First-principles data

We ran DFT-PBEsol on HfTi2W3N6 (P3m1) (+2% biaxial strain in the (0001) plane) and found that its volume is 10.3 Å³/atom. We ran PET-OMat-S (machine-learned potential) on Cd<sub>3</sub>Hg<sub>3</sub>Zn<sub>2</sub>Se<sub>8</sub> (Cmm2) (+2.4% biaxial strain in the (001) plane) and found that its volume is 29.0 Å³/atom. We ran DFT-PBE on V2NbMoO8 (Cmmm) (-1% biaxial strain in the (100) plane) and found that its volume is 10.7 Å³/atom. When GeSi<sub>2</sub> (C2/m) is calculated with GFN1-xTB (tight binding), the volume is 22.8 Å³/atom. We ran PET-MAD-S 1.6 (machine-learned potential) on CaMgBiF (P4/nmm) and found that its volume is 22.3 Å³/atom. We ran DFT-PBE on HfZrGeSiO<sub>8</sub> (I-4) and found that its volume is 10.4 Å³/atom. When RuCoNiSi<sub>6</sub> (P3m1) is calculated with DFT-PBE, the volume is 13.7 Å³/atom. When Na<sub>2</sub>BiNbO<sub>6</sub> (R3) is calculated with DFT-PBEsol, the volume is 12.5 Å³/atom. We ran r2SCAN+rVV10 on GaSe (C2/m) and found that its volume is 24.8 Å³/atom. In experiments on GaSe (P63/mmc), the volume is 24.13 Å³/atom (diffraction). We ran DFT-r2SCAN on YAlO<sub>3</sub> (R3m) and found that its volume is 10.0 Å³/atom. As measured, YAlO3 (P63/mmc) has a volume of 12.34 Å³/atom (diffraction). When Ti<sub>2</sub>NbTa<sub>2</sub>C<sub>5</sub> (R3m) is calculated with DFT-PBEsol, the volume is 10.6 Å³/atom. When Fe<sub>4</sub>Ni (R-3m) (at 6 GPa) is calculated with SevenNet-0 (machine-learned potential), the volume is 10.5 Å³/atom. When Al<sub>5</sub>B<sub>2</sub>P<sub>7</sub> (Imm2) is calculated with DFT-PBEsol, the volume is 17.6 Å³/atom. We ran DFT-PBE on SnC4Si (P3m1) and found that its volume is 10.6 Å³/atom. We ran DFT-PBEsol on TlBiSe2 (R-3m) (-1.2% biaxial strain in the (0001) plane) and found that its volume is 28.5 Å³/atom. When ordered Sn<sub>0.5</sub>Ge<sub>0.5</sub> (P6<sub>3</sub>mc) is calculated with revTPSS, the volume is 28.9 Å³/atom.